Computed values

| compound | space group | system | theory | remark | result | lab value |
|---|---|---|---|---|---|---|
| YbMgSn | P-62m, #189 | (10-10) facet, 19.5 Å film | DFT (r2SCAN) | - | γ_surf 1.04 J m⁻² | - |
| BaZn2Sb2 | P-3m1, #164 | - | DFT (r2SCAN) | - | N(E) within ~0.2 eV of E_F 0.036 states/eV per atom | - |
| Sr2UNiO6 | Fm-3m | - | DFT (PBEsol) | - | Voigt–Reuss–Hill shear modulus 50.58 GPa; VRH-averaged elastic modulus E 135.2 GPa; elastic stiffness coefficient c11 226.6 GPa; elastic stiffness coefficient c12 93.65 GPa; elastic stiffness coefficient c44 42.07 GPa; maximum zone-centre phonon frequency ω_max of the modelled cell 742.5 1/cm | - |
| CoCu2Al3 | P3m1, #156 | (11-20) facet, 4.1 Å film | vdW-DF-cx | doubtful: it includes the strain energy of another functional's geometry | γ_surf 1.89 J m⁻² | - |
| K2ScRuO6 | Fm-3m, #225 | neutral scandium antisite on the ruthenium site, 40-atom cell | DFT (r2SCAN) | - | N(E) within ~0.4 eV of E_F 0.507 states/eV per atom | - |
| CdZn3O4 | I-42m, #121 | (100) facet, 11.7 Å film | hybrid DFT (HSE06) | - | computed bandgap energy 1.41 eV | CdZn3O4 (alloy, P63mc): band gap 2.46 eV (film, near-band-edge luminescence) |
| MgCd5Se2Te4 | P3m1 | Sb substituting for Te (site 3 of 4), 1 in 12 | DFT-LDA | doubtful: the moment doesn't fit the electron count, so bands are partly filled on this k-mesh | total spin moment m_s of the cell 0.553 μ_B; maximum local spin moment 0.102 μ_B | - |
| Hf4Ta4GaSi3 | P2, #3 | - | hybrid DFT (HSE06) | - | N(E) within ~0.4 eV of E_F 0.396 states/eV per atom; mixing enthalpy with respect to Ima2 HfTaGa and Ima2 HfTaSi -3.740 meV/atom | - |
| Zr6Al2P | P-62m, #189 | (10-10) facet, 19.5 Å film | MS-B86bl | doubtful: it includes the strain energy of another functional's geometry | γ_surf 1.87 J m⁻² | - |
| α-silicon nitride | P31c, #159 | tin substitutional on silicon (site 2 of 2), 1 in 12 | DFT (PBEsol) | - | computed largest energy gap near the Fermi level 3.695 eV; computed gap between the highest occupied and lowest unoccupied levels 3.695 eV | undoped Si3N4 (P31c): optical gap 5.6 eV (powder, diffuse reflectance edge) |
| K2Li2ThS4 | C2/m | - | DFT (PBEsol) | without LO-TO splitting | ω_max(Γ) 408 1/cm | - |
| LaGaSe2 | Pm | neutral Ga-on-La antisite, 24-atom cell | hybrid DFT (HSE06) | - | computed largest energy gap near the Fermi level 0.749 eV; computed gap between the highest occupied and lowest unoccupied levels 0.000 eV | - |
| In7GaTe8 | C2, #5 | tin substitutional on indium (site 5 of 5), 1 in 14 | DFT (PBEsol) | - | energy of substitution 0.58 eV | - |
| Mg2In3MnS8 | R-3m, #166 | gallium substitutional on magnesium, 1 in 4 | hybrid DFT (HSE06) | - | N(E) within ~0.4 eV of E_F 0.103 states/eV per atom; spin polarization near the Fermi level 99.86 %; total spin moment m_s of the cell 9 μ_B; maximum local spin moment 4.527 μ_B | - |
| ZrNiGa | P-62m, #189 | (10-10) facet, 11.8 Å film | DFT (PBEsol) | - | γ_surf 2.35 J m⁻² | - |
| γ-iron disilicide | - | (110) facet, 7.6 Å film | WC | - | N(E) within ~0.2 eV of E_F 0.708 states/eV per atom | - |
| LaCuGa | P31m, #157 | neutral interstitial hydrogen atom, 27-atom cell, from the pure elements | N12 | doubtful: it includes the strain energy of another functional's geometry | E_form -0.31 eV | - |
| TaMo5W3 | Imm2, #44 | - | SevenNet-0 (machine-learned potential) | - | atomic volume 16.3 Å3/atom | - |
| Sr2Ni3 | - | film, in (110) orientation,, about 9 Å thick, with La for the outermost Sr | DFT (PBEsol) | - | mean nearest-neighbour (NN) spacing 2.499 angstrom; thickness d from the bottommost to the topmost atom 7.599 angstrom; d_NN between a substituted site and the rest of the film 2.408 angstrom | - |
| Ni2AuSn4 | R-3m, #166 | (11-20) facet, 4.2 Å film | DFT (r2SCAN) | - | mean nearest-neighbour (NN) spacing 2.562 angstrom; distance between the top and bottom atomic planes of the slab 2.395 angstrom; separation of the closest pair of atoms 2.525 angstrom | - |
| PbCdSn2Se4 | P2/m, #10 | iodine substitutional on selenium (next to 1 Cd, 2 Pb and 3 Sn), 1 in 16 | WC | doubtful: it includes the strain energy of another functional's geometry | energy of substitution 0.71 eV | - |
| Ni3PdCu | Cmcm, #63 | - | DFT (PBEsol) | - | atomic volume 11.5 Å3/atom | - |
| MnFeAs | P-62m, #189 | (10-10) facet, 5.4 Å film | DFT (r2SCAN) | - | computed bandgap energy 0.00 eV | - |
| Fe2CoPdNi2 | - | film, in (100) orientation,, about 11 Å thick (on the ordered crystal's own axes), with Mn for the outermost Ni | HSE12s | - | magnetic moment 2.19 Bohr magnetons per atom | - |
| PrAsO4 (praseodymium arsenate) | I41/a, #88 | - | TASK | - | maximum local spin moment 1.837 μ_B | - |
| PdNb2Se3S3 | Cm, #8 | - | rVV10 | - | atomic volume 21.5 Å3/atom | - |
| Li2CeN2 | P-3m1, #164 | (10-11) facet, 10.7 Å film | DFT (r2SCAN) | - | conduction band minimum below the vacuum level 1.85 eV | - |
| In6AsSb5 | P1, #1 | gallium substitutional on indium (site 3 of 6), 1 in 18 | PET-OMAD-S (machine-learned potential) | - | energy of substitution -0.11 eV | - |
| LaCu2P2 | P4/nmm, #129 | (100) facet, 8.4 Å film | DFT (PBEsol) | - | workfunction 3.93 eV | - |
| Y4AgAl3 | - | (110) film, about 10 Å thick | DFT (PBEsol) | - | workfunction 3.40 eV | - |
| WMoSSe3 | Pm, #6 | nanosheet, 2 layers | rev-vdW-DF2 | - | directional harmonic mean hole mass ⟨1/m_h*⟩⁻¹ 1.380 m0 | - |
| CaCl2 (calcium chloride) | P42/mnm, #136 | yttrium substitutional on calcium, 1 in 8 | PBE0 | - | computed largest energy gap near the Fermi level 5.484 eV; computed gap between the highest occupied and lowest unoccupied levels 1.923 eV; total spin moment m_s of the cell 1 μ_B; maximum local spin moment 0.519 μ_B | undoped CaCl2 (Pnnm): band gap 10.5 eV (single crystal, XPS and quantum yield) |